LiLuMo3O8 (P63mc) by r²SCAN → V/N 11.6 Å^3/atom
YZr3B8 (P6/mmm) by r²SCAN → V/N 10.7 Å^3/atom
Ba5SrFe4Ga2Si3O21 (P2) by r2SCAN+U → V/N 15.5 Å^3/atom
rutile TiO2 (P42/mnm) by HSE06+D3 → V/N 10.1 Å^3/atom [experimental value: volume = 10.41 Å³/atom (diffraction)]
Li6SnGe (P4/mmm) by GGA-PBEsol → V/N 15.9 Å^3/atom
RuAs4 (P-1) by r²SCAN → V/N 19.1 Å^3/atom
Co3PtGa5 (R3m) by r²SCAN → V/N 13.5 Å^3/atom
CaMgHf3C2O3 (R3m) by r²SCAN → V/N 12.1 Å^3/atom
Ga2GeSe (I-42d) by HSEsol → V/N 23.2 Å^3/atom
Mg4SnGeS6 (P-3m1) by HSE06+D3 → V/N 18.4 Å^3/atom
Cs2NaBiCl6 (Fm-3m) by r2SCAN+rVV10 → V/N 31.2 Å^3/atom [experimental value: volume = 31.87 Å³/atom (298 K, diffraction)]
CaAl2Ge2As2 (R-3m) by r2SCAN+rVV10 → V/N 22.7 Å^3/atom
Ti3GeO8 (Cmmm) by r2SCANh → V/N 10.0 Å^3/atom
Lu2IBr5 (P4322) by r²SCAN → V/N 48.3 Å^3/atom
Rh3Bi2 (R-3m) by r²SCAN → V/N 19.5 Å^3/atom
Zn4Si10O23F2 (C2) by HSEsol → V/N 14.0 Å^3/atom
K4PbGe3 (P-4b2) by r²SCAN → V/N 33.6 Å^3/atom
Cu2CdSiTeS3 (Cm) by HSE → V/N 21.4 Å^3/atom
PbAlAsO6 (P312) by r2SCAN+rVV10 → V/N 10.4 Å^3/atom
Ga4As4H4ICl3 (Pm) by r2SCAN+rVV10 → V/N 22.3 Å^3/atom
Fe3O5 (C2/c) by r2SCAN+U → V/N 10.3 Å^3/atom
KNaPtO2 (P21/m) by r²SCAN → V/N 15.3 Å^3/atom
chalcopyrite ZnGeSb2 by HSE06+D3 → V/N 27.3 Å^3/atom
SrCaSbI (R3m) by rev-vdW-DF2 → V/N 36.5 Å^3/atom
CuMoO4 (P21/c) by r2SCAN+U → V/N 14.2 Å^3/atom [experimental value: CuMoO4 (P-1): volume = 11.13 Å³/atom (diffraction)]
MgHgTe2 (I-42d) by r2SCAN+rVV10 → V/N 34.0 Å^3/atom
KGa5N5H (P3m1) by HSE → V/N 12.2 Å^3/atom
HgZnGeS4 (I-4) by r²SCAN → V/N 22.5 Å^3/atom
MgAl3NOF12 (R3m) by r2SCAN+rVV10 → V/N 13.1 Å^3/atom
PbSnPoTe (R3m) by r2SCAN+rVV10 → V/N 34.2 Å^3/atom
Na16In4GeTe12 (I23) by r²SCAN → V/N 30.4 Å^3/atom
Re5Os8Cu (P-6m2) by r²SCAN → V/N 14.1 Å^3/atom